Formula  Space group  Case  Functional  Remark  Result  measured
tetragonal SnPb₂SiGe₄  I4̄, No. 82  -  PET-OMAD-S (machine-learned potential)  -  transverse sound velocity vt of the polycrystalline aggregate 1.805 km s⁻¹; θD from elastic constants 198.5 K  -
PdAu₃  -  (111) film, thickness t ≈ 9 Å  LDA  doubtful  electronic DOS in a window of about ±0.2 eV centered on the Fermi energy 0.404 states/eV per atom  -
monoclinic Ge₂Si₃(001) slab  C2/m, No. 12  film thickness: 16.0 Å, termination: H  HSE06@PBE  -  E_vac − E_CBM 3.48 eV  -
antifluorite sodium telluride(110) slab  -  t_film = 15.5 Å  HSE06@PBE  -  ionization potential (IP) 5.21 eV  -
ZrRuN2  R-3m  (11-20) surface, 10.0 Å film  PBEsol  doubtful: it includes the strain energy of another functional's geometry  surface formation energy 3.04 J m-2  -
tetragonal tungsten phosphide (WP)  I4₁md, No. 109  (110)-oriented surface, t_film = 6.8 Å  WC  -  vacuum work function 4.50 eV  -
hexagonal ZrSiC₂  P6₃mc, No. 186  -  PBEsol  -  volume 13.1 A^3/atom  -
VNbO4  Imm2  -  SevenNet-l3i5 (machine-learned potential)  -  volume 19.1 A^3/atom  -
theta-alumina(100) slab  -  t_film = 11.5 Å  PBEsol  -  E_vac − E_CBM 2.66 eV  Al2O3 (phase not stated): electron affinity = 1 eV
rhombohedral TiCrC₂(112̄0) slab  R3̄m, No. 166  t_film = 5.9 Å  PET-OMAD-S (machine-learned potential)  -  surface formation energy 2.94 J m-2  -
trigonal GeSi₃C₃Sn  P3m1, No. 156  P dopant on a Si site (P_Si) (next to 1 C), 1/12 substitution  PBE+D3  -  electronic DOS in a window of about ±0.4 eV centered on the Fermi energy 0.175 states/eV per atom  -
orthorhombic GaAl₇  Cmmm, No. 65  Zn dopant on a Ga site (Zn_Ga), 1/4 substitution  PBEsol  -  unit cell dimension a 8.109 Å; unit cell dimension b 11.30 Å; c lattice constant 2.832 Å; ⟨d⟩ from the doped site to its 12 NNs 2.830 Å; per-atom volume change ΔV/V0 -0.415 %  -
MgZn2O3  Imm2  (010) surface, 19.4 Å film  PBE  -  computed direct gap Eg,dir 1.539 eV  MgZn2O3 (alloy, P63mc): band gap = 3.99 eV (film, optical transmission)
orthorhombic AlGa₂N₃(100) slab  Imm2, No. 44  t_film = 6.3 Å  HSE06@PBE  -  computed direct gap Eg,dir 3.256 eV  AlGa2N3 (alloy, P63mc): band gap = 4.09 eV (film, photoluminescence peak)
orthorhombic distrontium silicide (Sr₂Si)  Pnma, No. 62  (010)-oriented surface, t_film = 5.1 Å  PBEsol  -  vacuum work function 2.19 eV  -
Y2Ni2Al  Immm  (100) surface, 4.1 Å film  PBEsol  -  vacuum work function 3.45 eV  -